Calculated properties

Within r2SCAN, monoclinic InScYN3 [C2/m, monoclinic] (+2.25% shear strain between [010] and [001]) is found to have a mean distance to the nearest neighbour of 2.287 Å, a shortest distance from Sc to its first shell of neighbours of 2.249 Å and a longest distance from Sc to its first shell of neighbours of 2.381 Å. Within PBE, monoclinic Ag2Mg [C2/c, monoclinic] is found to have a density of 7.303 g/cm³, a mean distance to the nearest neighbour of 2.870 Å, a lattice constant a of 8.670 Å, a lattice constant b of 5.161 Å, a lattice constant c of 6.043 Å and a β of the conventional cell of 126.1 °. Within AM05, Ba2AgSb [Fm-3m] (remark: without LO-TO splitting) is found to have a top optical phonon of 94 cm⁻¹. Within PBEsol, monoclinic GeSn2N4 [P21/m, monoclinic] is found to have a lowest optical phonon at the zone centre (negative if imaginary) of 60.88 cm⁻¹. trigonal Ga4PAs3 [P3m1, trigonal] was studied in PET-OMat-S (machine-learned potential), where its energy of formation equals -0.3 eV per atom. orthorhombic AlB3N4 [Amm2, orthorhombic] was studied in rVV10, where its theoretical smallest direct gap equals 2.723 eV. monoclinic Hf3NbO8 [P2/m, monoclinic] was studied in PET-OMat-S (machine-learned potential), where its shear modulus (Hill average) equals 89.40 GPa, its Young's modulus (Hill average) equals 234.4 GPa, its Poisson's ratio (Hill average) equals 0.311, its longitudinal speed of sound in a polycrystal equals 6.271 km/s, its transverse speed of sound in a polycrystal equals 3.284 km/s and its elastic Debye temperature equals 469.6 K. trigonal GeSi3O8 [P3, trigonal] (at 3 GPa) was studied in r2SCAN, where its lattice constant a equals 4.898 Å, its lattice constant c equals 8.698 Å, its density equals 2.618 g/cm³, its mean distance to the nearest neighbour equals 1.612 Å, its shortest distance from Si to its first shell of neighbours equals 1.593 Å and its longest distance from Si to its first shell of neighbours equals 1.615 Å. Within revTPSS, monoclinic Ti3HfN4 [C2/m, monoclinic] is found to have a density of states within about 0.2 eV of the Fermi level of 0.412 states/eV per atom. Within PBE+U, orthorhombic TiAlFeO5 [Cmc21, orthorhombic] is found to have a volume of 11 Å³ per atom. When unstrained CsI (Pm-3m) is measured, the volume is 47.62 Å³/atom (diffraction). cubic cesium iodide (CsI) [Fm-3m, cubic] (+1% biaxial strain in the (111) plane) was studied in PET-MAD-S 1.6+D3(BJ) (machine-learned potential), where its volume equals 57 Å³ per atom. rhombohedral lithium nitrate (LiNO3) [R-3c, rhombohedral] was studied in PET-OMAD-S (machine-learned potential), where its volume equals 9 Å³ per atom. Within PBE+D3(BJ), BiSb3Te6 [R3m] (-1.2% uniaxial strain along [1-100]) is found to have a volume of 32 Å³ per atom. W3MoSe8 [P-6m2] was studied in rVV10, where its elastic constant C33 equals 55.89 GPa and its elastic constant C44 equals 14.33 GPa. InGaAsBi [Pmm2] was studied in LDA, where its shear modulus (Hill average) equals 24.14 GPa, its Young's modulus (Hill average) equals 62.68 GPa, its Poisson's ratio (Hill average) equals 0.298, its longitudinal speed of sound in a polycrystal equals 3.537 km/s, its transverse speed of sound in a polycrystal equals 1.897 km/s and its elastic Debye temperature equals 205.3 K. trigonal titanium disulfide (TiS2) [P-3m1, trigonal] was studied in LDA, where its elastic constant C13 equals 15.34 GPa, its elastic constant C33 equals 65.86 GPa, its elastic constant C44 equals 24.00 GPa and its Poisson's ratio (Hill average) equals 0.197.